Simulation summary

## ScCdInO4 (space group Imma), +3% uniaxial strain along [100]
PBE results
volume per atom: 14 Å3/atom

## CdAg (space group Pm3̄m)
r2SCAN+rVV10 results
volume per atom: 18 Å3/atom
expt.: volume 18.46 Å³/atom (diffraction)

## hcp Rh (space group P63/mmc), at 4.5 GPa
AM05 results
volume per atom: 13 Å3/atom
expt.: Rh (Fm-3m) at ambient pressure: volume 13.75 Å³/atom (diffraction)

## SnSiO4 (space group P-421m)
LAK results
volume per atom: 10 Å3/atom

## gray selenium
r2SCAN results
volume per atom: 29 Å3/atom
expt.: volume 26.10 Å³/atom (diffraction)

## RhCu₂ (space group I4/mmm)
LDA results
volume per atom: 12 Å3/atom

## Sc4InB2N7 (space group Cm), -1% biaxial strain in the (001) plane
SevenNet-0 (machine-learned potential) results
volume per atom: 12 Å3/atom

## TiGeSi₂N₄O₂ (space group P1)
PBEsol results
volume per atom: 13 Å3/atom

## Bi₂InSbTe₆ (space group R3m)
PBE+D3(BJ) results
volume per atom: 32 Å3/atom

## Pt2Pd2GeSi3 (space group Pm)
SevenNet-l3i5 (machine-learned potential) results
volume per atom: 16 Å3/atom

## Fe₂TiO₅ (ferric titanate) (space group Cmc2₁)
rigid-ion Morse (force field) results
volume per atom: 11 Å3/atom
expt.: Fe2TiO5 (C2/c): volume 10.43 Å³/atom (diffraction)

## WMoS2Se2 (space group Pm), -1.5% biaxial strain in the (001) plane
GFN1-xTB (tight binding) results
volume per atom: 18 Å3/atom

## ordered Ge₀.₃₇₅Si₀.₆₂₅ (space group P3m1), -2% biaxial strain in the (0001) plane
PBE+rVV10L results
volume per atom: 21 Å3/atom

## Ag₃Ga₄ (space group Amm2)
r2SCAN results
volume per atom: 18 Å3/atom

## PbTiO₂S (space group P4mm), at 5 GPa
PW91 results
volume per atom: 16 Å3/atom

## Sn2Ge2SeTe3 (space group Cm), -3% uniaxial strain along [001]
PET-MAD-S 1.6 (machine-learned potential) results
volume per atom: 29 Å3/atom

## orthorhombic Ag₃Sn, +0.75% uniaxial strain along [100]
PET-OMat-S (machine-learned potential) results
volume per atom: 19 Å3/atom
expt.: unstrained Ag3Sn (Pmmn): volume 18.49 Å³/atom (diffraction)

## NaCdO₂ (space group R3̄m)
PBEsol results
volume per atom: 13 Å3/atom

## PbCdSSe (space group Pmm2)
PBE results
volume per atom: 27 Å3/atom

## Pt8Bi2Te (space group P4/mmm), at 1.5 GPa
PBEsol results
volume per atom: 18 Å3/atom

## Sb₂STe₂ (space group C2/m)
PET-OMat-S+D3(BJ) (machine-learned potential) results
volume per atom: 29 Å3/atom

## PbCdSe₂O₆ (space group Pm)
MACE-MPA-0 (machine-learned potential) results
volume per atom: 16 Å3/atom

## KNaGeF₆ (space group F4̄3m)
PBE results
volume per atom: 16 Å3/atom

## NbRu (space group P4/mmm)
PBE results
volume per atom: 16 Å3/atom
expt.: volume 15.88 Å³/atom (diffraction)

## TiNb₂CN₂ (space group Imm2), +2.25% uniaxial strain along [001]
PET-OMAD-S (machine-learned potential) results
volume per atom: 10 Å3/atom

## KCaZrBiO6 (space group F-43m)
AM05 results
volume per atom: 14 Å3/atom

## Li₆O₂ClBr (space group P4/mmm), -1% biaxial strain in the (001) plane
LDA results
volume per atom: 11 Å3/atom

## K₂TaNbO₆ (space group P4/mmm), +3% uniaxial strain along [100]
PET-OMat-S (machine-learned potential) results
volume per atom: 13 Å3/atom

## NbTiSi₄ (space group C2/m)
PET-OMat-S (machine-learned potential) results
volume per atom: 15 Å3/atom

## rock-salt vanadium monoxide, +3% biaxial strain in the (110) plane
PBEsol results
volume per atom: 9 Å3/atom
expt.: unstrained VO (Fm-3m): volume 8.57 Å³/atom (diffraction)

## YSc₆N₇ (space group C2/m), +2% biaxial strain in the (010) plane
MACE-MPA-0+D3(BJ) (machine-learned potential) results
volume per atom: 12 Å3/atom

## SnSi7Ge8 (space group Cm), +2.4% biaxial strain in the (100) plane
GFN1-xTB (tight binding) results
volume per atom: 24 Å3/atom